First-principles data

Q: What does rigid-ion Morse (force field) give for SnSi3O8 (Immm)?
A: The ω_max(Γ) of the simulation cell is 1051 cm⁻¹.

Task: estimate the DFT-PBEsol result for ordered BeSe0.625S0.375 (I-4m2, tetragonal).
Answer: ω_max(Γ) of the simulation cell 634.6 cm⁻¹ and ΔH_mix relative to BeSe (F-43m) and BeS (F-43m) 14.45 meV atom⁻¹

Task: estimate the DFT-PBEsol result for InSn3 (I4/mmm, tetragonal).
Answer: ω_max(Γ) of the simulation cell 113.3 cm⁻¹

Task: estimate the DFT-PBEsol result for BaCdF4 (P4/mmm, tetragonal).
Answer: ω_max(Γ) of the simulation cell 371.1 cm⁻¹

Task: estimate the DFT-PBEsol result for ordered Al0.25In0.75P (P-43m, cubic).
Answer: ω_max(Γ) of the simulation cell 393.4 cm⁻¹ and ΔH_mix relative to InP (F-43m) and AlP (F-43m) 7.602 meV atom⁻¹

Q: What does DFT-PBEsol give for B2 CoAl (Pm-3m)?
A: The ω_max(Γ) of the simulation cell is 399.9 cm⁻¹, the Poisson's ratio (Voigt–Reuss–Hill average) is 0.237, the polycrystalline longitudinal sound velocity is 7.525 km s⁻¹, the aggregate shear-wave velocity V_S is 4.418 km s⁻¹ and the Debye characteristic temperature from elastic data is 650.9 K.
Experimentally, CoAl (Pm-3m) has a Debye temperature of 630 K (calorimetric, adiabatic low-temperature calorimetry).

Q: What does PET-MAD-S 1.6 (machine-learned potential) give for Li8Te3O (Pm-3m, cubic)?
A: The ω_max(Γ) of the simulation cell is 475.4 cm⁻¹.

Q: What does DFT-PBEsol give for AlPb3 (Pm-3m, cubic)?
A: The ω_max(Γ) of the simulation cell is 102.6 cm⁻¹.

Task: estimate the DFT (LDA) result for Sr4Cl7F (P-43m, cubic).
Answer: ω_max(Γ) of the simulation cell 229.1 cm⁻¹

Q: What does DFT-PBEsol give for cubic lithium bismuthide?
A: The ω_max(Γ) of the simulation cell is 320.9 cm⁻¹.

Task: estimate the DFT-PBEsol result for fcc ruthenium.
Answer: ω_max(Γ) of the simulation cell 154.4 cm⁻¹, Poisson's ratio (Voigt–Reuss–Hill average) 0.250, polycrystalline longitudinal sound velocity 7.005 km s⁻¹, aggregate shear-wave velocity V_S 4.043 km s⁻¹ and Debye characteristic temperature from elastic data 563.1 K
In experiments on Ru (P63/mmc), the longitudinal speed of sound is 6530 m/s and the Debye temperature is 600 K (0 K). In experiments on Ru (hcp, P63/mmc), the Poisson's ratio is 0.25 (298 K, annealed) and the transverse speed of sound is 3740 m/s.

Task: estimate the DFT-PBEsol result for copper.
Answer: ω_max(Γ) of the simulation cell 256.7 cm⁻¹, Poisson's ratio (Voigt–Reuss–Hill average) 0.341, polycrystalline longitudinal sound velocity 5.128 km s⁻¹, aggregate shear-wave velocity V_S 2.522 km s⁻¹ and Debye characteristic temperature from elastic data 375.1 K
In the lab, it shows a Poisson's ratio of 0.35 (fcc), a longitudinal speed of sound of 4.7 km/s (polycrystal, 293 K), a transverse speed of sound of 2.27 km/s (298 K) and a Debye temperature of 344 K (fcc, 0 K, from elastic constants).

Q: What does RPBE give for rhombohedral antimony?
A: The ω_max(Γ) of the simulation cell is 151.5 cm⁻¹.

Task: estimate the PET-OMAD-S (machine-learned potential) result for ordered K1.25Na0.75O (P-43m, cubic).
Answer: ω_max(Γ) of the simulation cell 334.7 cm⁻¹

Task: estimate the DFT-PBEsol result for tungsten.
Answer: ω_max(Γ) of the simulation cell 181.2 cm⁻¹, Poisson's ratio (Voigt–Reuss–Hill average) 0.292, polycrystalline longitudinal sound velocity 5.252 km s⁻¹, aggregate shear-wave velocity V_S 2.845 km s⁻¹ and Debye characteristic temperature from elastic data 377.3 K
Experimentally, W (Im-3m) has a Poisson's ratio of 0.28 (bulk), a longitudinal speed of sound of 5.18 km/s (ultrasonic), a transverse speed of sound of 2.884 km/s (300 K, isotropic average from single-crystal elastic constants) and a Debye temperature of 384 K (from elastic constants, T to 0 K).

Q: What does DFT-PBEsol give for α-lithium aluminate?
A: The ω_max(Γ) of the simulation cell is 714.3 cm⁻¹.

Q: What does DFT-PBEsol give for aluminum?
A: The ω_max(Γ) of the simulation cell is 325.0 cm⁻¹, the Poisson's ratio (Voigt–Reuss–Hill average) is 0.310, the polycrystalline longitudinal sound velocity is 6.853 km s⁻¹, the aggregate shear-wave velocity V_S is 3.594 km s⁻¹ and the Debye characteristic temperature from elastic data is 472.8 K.
In experiments on it, the Poisson's ratio is 0.345 (isotropic), the longitudinal speed of sound is 6.42 km/s (298 K), the transverse speed of sound is 3100 m/s, or 3.1 km/s (fcc, 293 K) and the Debye temperature is 398 K (representative value).

Q: What does PBE+D3(BJ) give for In3Sn (I4/mmm)?
A: The ω_max(Γ) of the simulation cell is 107.2 cm⁻¹.

Task: estimate the DFT-PBEsol result for AlB3N4 (P-43m, cubic).
Answer: ω_max(Γ) of the simulation cell 1019 cm⁻¹ and ΔH_mix relative to BN (F-43m) and AlN (F-43m) 299.8 meV atom⁻¹

Q: What does DFT-PBEsol give for rock-salt lead selenide (Fm-3m, cubic) (remark: doubtful)?
A: The ω_max(Γ) of the simulation cell is 91.70 cm⁻¹.

Task: estimate the DFT-PBEsol result for TaW7 (Im-3m, cubic).
Answer: ω_max(Γ) of the simulation cell 228.0 cm⁻¹, Poisson's ratio (Voigt–Reuss–Hill average) 0.289, polycrystalline longitudinal sound velocity 5.201 km s⁻¹, aggregate shear-wave velocity V_S 2.833 km s⁻¹ and Debye characteristic temperature from elastic data 374.4 K

Q: What does DFT-PBEsol give for B2 ScCu?
A: The ω_max(Γ) of the simulation cell is 232.5 cm⁻¹, the Poisson's ratio (Voigt–Reuss–Hill average) is 0.308, the polycrystalline longitudinal sound velocity is 5.369 km s⁻¹, the aggregate shear-wave velocity V_S is 2.826 km s⁻¹ and the Debye characteristic temperature from elastic data is 369.7 K.

Q: What does DFT-PBEsol give for Ca3Ag (Pm-3m, cubic)?
A: The ω_max(Γ) of the simulation cell is 223.9 cm⁻¹.

Q: What does DFT-PBEsol give for Li4Zn4P3N (P-43m, cubic)?
A: The ω_max(Γ) of the simulation cell is 428.1 cm⁻¹.